Calculated properties

| Crystal | Symmetry | Case | Theory | Result | experiment |
|---|---|---|---|---|---|
| BiSc₂O₅ | Amm2, No. 38 | without spin polarization | r2SCAN+rVV10 | ρ 5.45 g/cm^3; E_coh per atom 5.94 eV per atom | - |
| molybdenum oxydibromide (MoOBr₂) | Immm, No. 71 | bands: r2scan, kelvin: 600 | r2SCAN+DMFT on the frontier bands at 600 K, paramagnetic | PM-phase bandgap Eg with the frontier bands treated in DMFT 0.0 eV; long-lived local moment along one axis from paramagnetic DMFT on the frontier bands 0.7 μ_B | - |
| PbNi₂SnO₆ | R3, No. 146 | double counting: following, bands: r2scan, kelvin: 600 | r2SCAN+DMFT at 600 K | DMFT magnetic-ion character of the band-edge states (lesser of the two edge values, 0 if there is no gap or a broad band defines it) 0.00 % | - |
| Cs₂NaOsO₆ | Fmm2, No. 42 | - | HSE | calculated smallest valence-to-conduction band separation at the same k-point 2.76 eV | - |
| Pd₇Pt₆Cu₁₉ | Fm3̄m, No. 225 | - | r²SCAN | bulk modulus B0 187 GPa | - |
| WC-type NbN | P-6m2 | - | r²SCAN | net magnetization 0.0 μ_B/atom | - |
| BiRuO4 | Cmcm | - | HSE | calculated Eg 2.0 eV | - |
| SrLa₂CoO₆ | Cmcm, No. 63 | - | r2SCAN+U | largest atomic magnetic moment 2.15 μ_B; saturation magnetization 0.00 T; E(lowest non-FM order) − E(FM) -2 meV per magnetic atom | - |
| SnIrS4 | P21/m | - | r2SCAN+rVV10 | E_form -0.5 eV per atom | - |
| Cr₆C | C2/m, No. 12 | - | r²SCAN | largest atomic magnetic moment 2.47 μ_B; saturation magnetization 0.00 T; magnitude of the spin polarization at the Fermi level 0.00 % | - |
| NiRhAs | P4/nmm | - | r²SCAN | average volume per atom 13 Å³ per atom | volume = 12.93 Å³/atom (diffraction) |
| TiTa₂AgZnSn₂Ge | P4mm, No. 99 | - | r²SCAN | ρ 10.13 g/cm^3; signed distance to the hull of all other phases (positive above) 240 meV per atom; E_coh per atom 4.44 eV per atom; electronic DOS g(EF) 0.44 per eV per atom | - |
| AgAlO2 | P6/mmm | - | r²SCAN | net magnetization 0.0 μ_B/atom | - |
| Zr2W3B3 | P4/mbm | - | r²SCAN | ρ 11.94 g/cm^3; signed distance to the hull of all other phases (positive above) 252 meV per atom; E_coh per atom 7.10 eV per atom; electronic DOS g(EF) 0.44 per eV per atom | - |
| LuNbO₃ | P2₁, No. 4 | - | r²SCAN | ρ 8.61 g/cm^3; signed distance to the hull of all other phases (positive above) -44 meV per atom; E_coh per atom 7.15 eV per atom | - |
| CaY₃Co₄C₄ | P4̄2m, No. 111 | - | r²SCAN | net magnetization 0.0 μ_B/atom | - |